{"formula": "HgCd3Te4", "sg": "I-42m, no. 121", "experimental value": "Cd0.75Hg0.25Te (alloy, F-43m): optical gap = 1.03 eV (film, electrodeposited, annealed at 300 C, optical absorption)", "xc": "HSE06", "theoretical Eg^dir [eV]": 1.15}
{"formula": "FePd13(101) surface", "sg": "C2/m, no. 12", "xc": "r²SCAN", "surface energy [J/m2]": 1.58}
{"formula": "MgTiPt6", "sg": "Fm-3m, no. 225", "xc": "r²SCAN", "bulk modulus B [GPa]": 235}
{"formula": "Zn11InTe8Se4", "sg": "P1, no. 1", "case": "without spin polarization", "xc": "r²SCAN+rVV10", "formation enthalpy [eV/atom]": -0.56}
{"formula": "zinc germanium diarsenide (ZnGeAs2)", "sg": "Pmc21, no. 26", "experimental value": "ZnGeAs2 (I-42d): band gap = 1.15 eV, band gap = 1.15 eV", "xc": "HSE06", "theoretical Eg^dir [eV]": 0.40, "theoretical band gap including spin-orbit coupling [eV]": 0.35}
{"formula": "YbPtInGa", "sg": "Pnma", "case": "(001) surface", "xc": "RPBE", "remark": "on (001), next to Ga, In and Yb", "dissociative chemisorption energy of H2 with fragments on neighbouring sites at the RPBE level [eV]": -0.01}
{"formula": "W7MoSe16", "sg": "P-6m2, no. 187", "xc": "HSE06", "theoretical band gap including spin-orbit coupling [eV]": 1.40}
{"formula": "CrZr3N6", "sg": "Cmc21, no. 36", "case": "neutral N-site vacancy", "xc": "r²SCAN", "ΔM_tot per vacancy [Bohr magnetons]": 3}
{"formula": "Hf8O15F2", "sg": "C2/c, no. 15", "xc": "HSE06", "theoretical Eg^dir [eV]": 5.82}
{"formula": "K2PdSi5S12", "sg": "P4/n", "xc": "r²SCAN", "modulus of rigidity [GPa]": 10, "Young's modulus [GPa]": 25}
{"formula": "Ca2(O2)(OH)2", "sg": "C2/m, no. 12", "xc": "r²SCAN", "net magnetization [μB per atom]": 0.00}
{"formula": "Ti3SnO8", "sg": "P2, no. 3", "xc": "r²SCAN+rVV10", "net magnetization [μB per atom]": 0.00}